Computed values

## LaSeO3F [P-1], -3% uniaxial strain along [001]
SevenNet-0 (machine-learned potential) results
average volume per atom: 19.4 Å³ per atom

## Mg₂ZnCdSe₄ [Cm], biaxial ε∥ = +1%, (010) plane
SOGGA results
average volume per atom: 25.7 Å³ per atom

## RbSrCO₃F [P6̄m2], biaxial ε∥ = +2%, (101̄0) plane
PET-OMAD-S (machine-learned potential) results
average volume per atom: 16.8 Å³ per atom
experiment: unstrained RbSrCO3F (P-6m2): volume 16.65 Å³/atom (293 K, diffraction)

## Ca₃NbSn₂O₉ [P3̄m1]
DFT (PBEsol) results
average volume per atom: 13.0 Å³ per atom

## GeSiCSn [Cc]
hybrid DFT (HSE06) results
average volume per atom: 17.7 Å³ per atom

## In₆GaAlAs₈ [R3m]
DFT (PBEsol) results
average volume per atom: 26.8 Å³ per atom

## PdNi2AgSn2 [Cmmm]
rMS-RPBEl results
average volume per atom: 17.8 Å³ per atom

## Sr₂Fe₂OSe₂F₂ [I4/mmm]
OFR2 results
average volume per atom: 16.8 Å³ per atom

## Ti₂GeN [P6₃/mmc]
SevenNet-l3i5 (machine-learned potential) results
average volume per atom: 12.9 Å³ per atom

## Al₅AsSb₄ [R3m], at p = 1.5 GPa
hybrid DFT (HSE06) results
average volume per atom: 27.4 Å³ per atom

## Sn₄SSeTe₂ [R3m], biaxial ε∥ = +3.6%, (112̄0) plane
SOGGA results
average volume per atom: 28.6 Å³ per atom

## YAlO3 [Imma]
r²SCAN+D3(BJ) results
average volume per atom: 10.0 Å³ per atom
experiment: YAlO3 (P63/mmc): volume 12.34 Å³/atom (diffraction)